Calculated properties

| compound | symmetry | method | incompressibility [GPa] | measured |
|---|---|---|---|---|
| bunsenite (nickel oxide) | - | PBE0 | 213 | bulk modulus 199 GPa (halite, static compression) |
| chalcopyrite zinc germanium arsenide | I$\bar{4}$2d | HSE06+D3 | 77 | - |
| portlandite calcium hydroxide | - | HSE06+D3 | 42 | bulk modulus 37.8 GPa (powder, static compression) |
| calcite-type cadmium carbonate | - | PET-OMAD, Reuss's bound at 300 K, on a structure that the potential relaxed and DFT didn't | 92 | bulk modulus 97 GPa |